First-principles data

RbAgUS3 (Cmcm)
functional: r2SCAN+rVV10
E_form: -1.40 eV atom⁻¹

SrCaTeSe (R3m)
functional: r2SCAN+rVV10
G-modulus: 28 GPa
elastic modulus (E): 70 GPa

Mg3TeSe2 (Cc)
functional: DD-r2SCANH with spin-orbit coupling
calculated band gap Eg: 3.96 eV

Pd16B3 (C2/c)
functional: r²SCAN
calculated band gap Eg: 0.00 eV

BeSe (R3m)
functional: HISS
calculated bandgap energy Eg from HISS: 4.40 eV
calculated Eg^dir − Eg (HISS): 1.16 eV
experimental value: BeSe (F-43m): band gap = 4.0 eV

TmMg7B16 (P6/mmm)
functional: PBEsol
remark: 4f moments left out
total magnetic moment per atom: 0.00 μ_B/atom

Hf3ZrSi2 (Fmm2)
functional: r²SCAN
total magnetic moment per atom: 0.00 μ_B/atom

beryllium arsenide (I-42d)
functional: the study of doping limits (r2SCAN, against HSE06's band edges)
p-type doping limit relative to the valence band maximum: -0.52 eV
n-type doping limit below the conduction band minimum: 0.86 eV

tantalum pentoxide (Pmmn)
functional: r²SCAN
V/N: 13.8 Å³/atom
experimental value: Ta2O5 (Pmmm): volume = 12.73 Å³/atom (diffraction)

NiCoN(210) surface (P4/mmm)
functional: r²SCAN
specific surface energy: 1.39 J/m^2

UTaC2 (R-3m), neutral V(C) center
functional: r²SCAN
change in total supercell magnetisation on introducing a vacancy: 1.31 μ_B

Li2Ag8Pb5Mg5S20 (C2)
functional: r2SCAN+rVV10
K0: 52 GPa

NH4GeCl3 (Pna2_1), carriers: holes
functional: HSE06
minimum effective mass of holes over all directions at the HSE06 level: 0.51 m_e
HSE06-calculated hole mass mh along the highest-mass direction: 0.82 m_e
assured DOS mass md* for holes from HSE06: 0.67 m_e
Nv*K* for holes (HSE06): 1.0
assured Nv*K* for holes (HSE06): 1.0
minimum vertical separation between the two highest valence bands near the VBM (HSE06): 0.63 eV

Ba3Y2Zr2Si16N28 (Pm)
functional: r²SCAN
G-modulus: 122 GPa
elastic modulus (E): 303 GPa

Mn3Sc2O6 (C2/m)
functional: HSE06
calculated lowest direct bandgap: 3.55 eV
theoretical density: 4.49 g/cm³

Li8HgSn11Br32 (C2/m)
functional: HSEsol
total magnetic moment per atom: 0.00 μ_B/atom

NaSr39Cu15ThO64 (P1)
functional: r2SCAN+U
theoretical density: 5.49 g/cm³

CsSrRu4As4 (Cmmm)
functional: r²SCAN
theoretical density: 7.01 g/cm³
energy relative to competing phases: 65 meV atom⁻¹
cohesive energy: 4.49 eV atom⁻¹
Fermi-level density of states: 0.42 per eV per atom

Na3CuO2 (Ibam)
functional: DD-r2SCANH with spin-orbit coupling
calculated band gap Eg: 3.73 eV

Rb2HfSI4 (P4/mmm), (110) surface, against: water
functional: band alignment in G0W0 (on r2SCAN's bands)
remark: from the mean of two faces 0.8 eV apart; about 1.2 eV more on a face of like energy; a learned potential puts a cut that couldn't be used 0.06 J/m² lower
G0W0 driving force for photocatalytic hydrogen evolution at pH 7: 0.42 eV

Fe2Sb(001) surface (P4/nmm), slab: large
functional: BEEF-vdW, on RPBE's structures
H adsorption energy (BEEF-vdW): 0.46 eV
Cl adsorption energy (BEEF-vdW): -0.84 eV
BEEF-vdW adsorption energy of H relative to that of Cl: 1.30 eV

Ba4CaLaFe6O16 (P4/mmm)
functional: r2SCAN+U
V/N: 13.2 Å³/atom

Pd9Te4 (P2_1/c)
functional: r²SCAN
K0: 108 GPa

Mg15Ti16OsO48 (R3)
functional: r²SCAN
G-modulus: 85 GPa
elastic modulus (E): 221 GPa